Simulation summary

* B2 YZn (Pm-3m): GGA-PBE polycrystalline longitudinal elastic wave velocity vl 4.359 km s⁻¹, speed of sound (shear waves, polycrystal) 2.448 km s⁻¹, Debye temperature derived from elastic moduli 286.2 K [experiment: Debye temperature = 306.8 K (single crystal, from elastic constants, single-crystal elastic constants)]
* rock salt YSe: PET-OMAD-S (machine-learned potential) polycrystalline longitudinal elastic wave velocity vl 4.246 km s⁻¹, speed of sound (shear waves, polycrystal) 1.996 km s⁻¹, Debye temperature derived from elastic moduli 235.1 K
* ordered Sc0.5In0.5N (#160), +0.75% axial strain in the [11-20] direction: GGA-PBEsol polycrystalline longitudinal elastic wave velocity vl 6.187 km s⁻¹, speed of sound (shear waves, polycrystal) 2.953 km s⁻¹, Debye temperature derived from elastic moduli 403.0 K
* rock-salt TaC (Fm-3m), at 7.5 GPa: PET-OMAD-S (machine-learned potential) polycrystalline longitudinal elastic wave velocity vl 6.083 km s⁻¹, speed of sound (shear waves, polycrystal) 3.306 km s⁻¹, Debye temperature derived from elastic moduli 498.4 K [experiment: TaC (Fm-3m) at ambient pressure: Debye temperature = 489 K (calorimetric, computed per mole of metal atoms only, low-temperature specific heat)]
* Zn2STe (P-4m2), +3.6% biaxial strain in the (001) plane: GGA-PBEsol polycrystalline longitudinal elastic wave velocity vl 4.221 km s⁻¹, speed of sound (shear waves, polycrystal) 2.302 km s⁻¹, Debye temperature derived from elastic moduli 265.3 K
* TiRuIrAl (F-43m): PET-OMAD-S (machine-learned potential) polycrystalline longitudinal elastic wave velocity vl 5.901 km s⁻¹, speed of sound (shear waves, polycrystal) 3.352 km s⁻¹, Debye temperature derived from elastic moduli 463.2 K
* A15 Mo3Ga (Pm-3n): PET-OMAD-S (machine-learned potential) polycrystalline longitudinal elastic wave velocity vl 6.267 km s⁻¹, speed of sound (shear waves, polycrystal) 3.492 km s⁻¹, Debye temperature derived from elastic moduli 471.5 K
* TaNbMo2 (Fm-3m): PET-MAD-S 1.6 (machine-learned potential) polycrystalline longitudinal elastic wave velocity vl 4.738 km s⁻¹, speed of sound (shear waves, polycrystal) 2.527 km s⁻¹, Debye temperature derived from elastic moduli 328.1 K